NaNO2 (Imm2): theory against experiment

Debye temperature: calculated: DFT-r2SCAN 344 K; DFT-PBEsol 327.6 K | expt.: 302 K (single crystal, calorimetric, specific heat below about 4 K)
Highest zone-center phonon (calculated without LO-TO splitting): calculated: r2SCAN+D3 1370 cm⁻¹; DFT-PBEsol 1343 cm⁻¹; PET-OMat, harmonic, on a structure that the potential relaxed and DFT didn't 1310 cm⁻¹; PET-MAD, harmonic, on a structure that the potential relaxed and DFT didn't 1326 cm⁻¹; DFT-HSE06 1428 cm⁻¹; DFT-r2SCAN 1367 cm⁻¹; PBE0 1429 cm⁻¹; LAK 1365 cm⁻¹; optB86b-vdW 1309 cm⁻¹; PBEsol+D3 1321 cm⁻¹; BEEF-vdW 1306 cm⁻¹; DFT-PBE 1314 cm⁻¹; PET-MAD-S 1.6 (machine-learned potential) 1329 cm⁻¹; DFT (LDA) 1365 cm⁻¹ | expt.: 1327 cm⁻¹ (powder, Raman); 1320 cm⁻¹ (ferroelectric, 298 K, nu1 internal mode, A1; only TO frequencies listed)
Bulk modulus: calculated: RPBE, Reuss's bound, as under hydrostatic pressure 18.1 GPa; PBE0 26.3 GPa; optB88-vdW, Reuss's bound, as under hydrostatic pressure 28.4 GPa; HSE06, Reuss's bound, as under hydrostatic pressure 24.9 GPa; revTPSS, Reuss's bound, as under hydrostatic pressure 21.1 GPa; SCAN 32.1 GPa; DFT-PBE 23.8 GPa; MS2, Reuss's bound, as under hydrostatic pressure 27.6 GPa; DFT (LDA) 35.4 GPa; BEEF-vdW 27.2 GPa; DFT-r2SCAN 30.4 GPa; PBEsol, Reuss's bound, as under hydrostatic pressure 24.3 GPa; optB88-vdW 30.2 GPa; DFT-PBEsol 25.9 GPa | expt.: 21.9 GPa (single crystal, diamond-anvil single-crystal XRD)
Static dielectric constant: calculated: DFT-PBEsol 4.978; DFT-PBE 5.255; DFT-r2SCAN 4.5 | expt.: 8
Formation energy: calculated: SevenNet-0 (machine-learned potential) -0.928 eV/atom; PBE+D3 -0.942 eV/atom; PBE0 -0.858 eV/atom; DFT (LDA) -1.145 eV/atom; DFT-PBEsol -0.954 eV/atom; vdW-DF2 -0.982 eV/atom; RPA@r2SCAN -0.936 eV/atom; MS-B86bl -0.767 eV/atom; LAK -0.969 eV/atom; r2SCAN+D3 -0.967 eV/atom; DFT-r2SCAN -0.933 eV/atom; DFT-PBE -0.896 eV/atom; r2SCAN+D4 -0.963 eV/atom; DFT-HSE06 -0.855 eV/atom | expt.: -359.4 kJ/mol, or -0.9312 eV/atom (formation enthalpy, 298 K); -358.7 kJ/mol, or -0.9294 eV/atom (formation enthalpy, 298 K); -85.9 kcal/mol, or -0.931 eV/atom (formation enthalpy, 298 K); -359 kJ/mol, or -0.93 eV/atom (formation enthalpy, rhombic, 298 K)
Volume: calculated: BLYP+D3(BJ) 12.87 Å³/atom; DFT-HSE06 13.49 Å³/atom; DFT-PBEsol 13.27 Å³/atom; DFT-r2SCAN 12.87 Å³/atom; DFT-PBE 13.98 Å³/atom; revPBE0 14.28 Å³/atom; MACE-MPA-0 (machine-learned potential) 14.04 Å³/atom; AM05 13.73 Å³/atom; PBE0 13.5 Å³/atom; DFT (LDA) 12.06 Å³/atom; r2SCANh 12.88 Å³/atom; PET-OMAD-S (machine-learned potential) 13.4 Å³/atom; MS-B86bl 14.49 Å³/atom; SevenNet-0 (machine-learned potential) 13.84 Å³/atom | expt.: 13.00 Å³/atom (30 K, diffraction); 13.83 Å³/atom (diffraction); 13.92 Å³/atom (diffraction)
Density: calculated: DFT-PBE 2.048 g/cm³; r2SCAN+rVV10 2.27 g/cm³; DFT-HSE06 2.12 g/cm³; DFT-r2SCAN 2.21 g/cm³; DFT-PBEsol 2.159 g/cm³; r2SCANh 2.22 g/cm³ | expt.: 2.168 g/cm³ (β, 298 K); 2.17 g/cm³
Band gap: calculated: PBEsol+D3(BJ) 2.36 eV; r2SCAN0 5.45 eV; GW (G0W0@PBE) 6.55 eV; DFT-HSE06 4.40 eV; DFT-r2SCAN 2.83 eV; DFT (LDA) 2.28 eV; mBJ 4.61 eV; Hartree-Fock 14.12 eV; PBE0@PBE 5.20 eV; DFT-PBEsol 2.39 eV; PBE+D2 2.46 eV; PBE0 5.14 eV; DFT-PBE 2.45 eV; r2SCAN+rVV10 2.81 eV | expt.: 3.14 eV (optical gap, single crystal, 298 K, approximate, optical absorption edge)